First-principles data

formula & space group & system & theory & cell volume per atom [A^3/atom] & expt. \\
\hline
Ni7 Pd5 & Cmmm & - & EAM (force field) & 12.8 & - \\
Mo3 S2 Se6 V1 & Pm & ε_biax = -1.2% in the (001) plane & r2SCAN+D3(BJ) & 19.2 & - \\
Sr4ZnCdO6 & C2/m & at 6 GPa & PET-MAD-S 1.6 (machine-learned potential) & 14.6 & - \\
As1 K2 P1 Si1 & Ima2 & -2.4% axial strain in the [001] direction & HSE06 & 28.2 & - \\
C4 Ti8 Zn1 & I4/m & - & PET-OMAD-S (machine-learned potential) & 13.0 & - \\
V2AlN & P63/mmc & - & PBEsol & 11.4 & - \\
La2 Nb2 O9 Si1 & C2/m & - & PBEsol & 12.8 & - \\
wurtzite ZnS & P63mc & - & PBE0 & 19.9 & volume 19.81 Å³/atom (diffraction) \\
Cl6 Cs2 Li1 Mn1 & Fm3̄m & - & SevenNet-l3i5 (machine-learned potential) & 27.1 & - \\
Ti3Pd2PtIn3 & P-62m & - & r2SCAN & 17.6 & - \\
fcc metallic silver & - & - & LDA & 16.0 & volume 16.87 Å³/atom (diffraction) \\
CdNb₂O₆ (cadmium metaniobate) & C2/m & ε_biax = -2.4% in the (001) plane & LDA & 12.5 & - \\